Simulation summary

a study of an altermagnet's splitting in HSE06 (with r²SCAN's k-mesh correction) predicts that orthorhombic CuIMnSe (I2_12_12_1) (remark: from a coarse k-mesh) has a HSE06 mean altermagnetic band splitting of 0.078 eV.

DFT-PBE predicts that cubic Mg3P2Ru (Pn-3m) has a formation energy per atom of -0.26 eV/atom.

DFT (r2SCAN) predicts that tetragonal IrNi2W (I4/mmm) has a ρ_calc of 16.14 g/cm³, a cohesive energy (E_coh) of 6.18 eV/atom and a density of states at the Fermi level of 0.81 per eV per atom.

DFT-PBE predicts that orthorhombic PtTbZn (Pnma) has a formation energy per atom of -0.96 eV/atom.

hybrid DFT (HSE06) gives AgCoCl3 (R-3c) a computed VBM–CBM gap of 3.80 eV.

DFT-PBEsol gives β-trisilicon tetranitride a computed Eg (direct) of 4.40 eV. Experimentally, Si3N4 (Fd-3m) has a band gap of 4.85 eV (powder, soft X-ray emission and absorption).

hybrid DFT (HSE06) gives monoclinic HSSi (P2_1/c) a computed Eg (direct) of 3.87 eV.

DFT (r2SCAN) predicts that tetragonal AgNa2Sn2 (I4_1/a) has a computed VBM–CBM gap of 0.00 eV.

r²SCAN+U+rVV10 gives monoclinic caesium silver iron chloride (Cs2AgFeCl6) (Cm) a computed VBM–CBM gap of 0.00 eV. When Cs2AgFeCl6 (cubic double perovskite, Fm-3m) is measured, the band gap is 1.6 eV (UV-Vis diffuse reflectance).

DFT (r2SCAN) predicts that Fe5CoB2 (Amm2) has a ρ_calc of 7.51 g/cm³, a formation energy ΔEcp relative to the most competing phases of 31 meV atom⁻¹, a cohesive energy (E_coh) of 5.26 eV/atom and a density of states at the Fermi level of 0.33 per eV per atom.

r²SCAN+U gives cubic CaF6V (Fm-3m) (remark: the magnetic order is undecided) a net spin moment of 0.12 μB/atom.

DFT (r2SCAN) gives tetragonal Ge2Hf2Mo (P4/mbm) a volume per atom of 17.4 Å³/atom.

r²SCAN+rVV10 gives AcFeSi (P4/nmm) a formation energy per atom of -0.38 eV/atom.

r²SCAN+rVV10 gives orthorhombic Cl2N2TiZr (Pmm2) a volume per atom of 18.1 Å³/atom.

DFT-PBE gives Sc3Ni2Al3 (Cmcm) a net spin moment of 0.00 μB/atom.

HSEsol predicts that cubic Li3NbS4 (I-43m) has a formation energy per atom of -1.31 eV/atom.

HSEsol gives Ba2SrCaO4 (P-3m1) a volume per atom of 17.2 Å³/atom.

r²SCAN+U predicts that monoclinic CaF5Ni (C2/m) has a largest atomic magnetic moment of 1.71 Bohr magnetons, a μ0M of 0.11 T and an energy change from FM to the most stable non-FM ordering of 0.0 meV per magnetic atom.

r²SCAN+U gives orthorhombic Cl6ReV (Pmn2_1) a largest atomic magnetic moment of 2.24 Bohr magnetons, a μ0M of 0.00 T and an energy change from FM to the most stable non-FM ordering of -144 meV per magnetic atom.

r²SCAN+rVV10 gives rhombohedral As3KMg2Zn2 (R-3m) a ρ_calc of 4.00 g/cm³, a formation energy ΔEcp relative to the most competing phases of -27 meV atom⁻¹ and a cohesive energy (E_coh) of 2.77 eV/atom.

DFT (r2SCAN) predicts that La5V3N10 (P4mm) has a volume per atom of 13.9 Å³/atom.

DFT (r2SCAN) gives hexagonal BiLaPd (P6_3mc) a volume per atom of 26.4 Å³/atom.

HSEsol predicts that KAu5S4 (I4/m) has a volume per atom of 27.1 Å³/atom.

hybrid DFT (HSE06) gives YVO3 (Pnma) a ρ_calc of 5.58 g/cm³.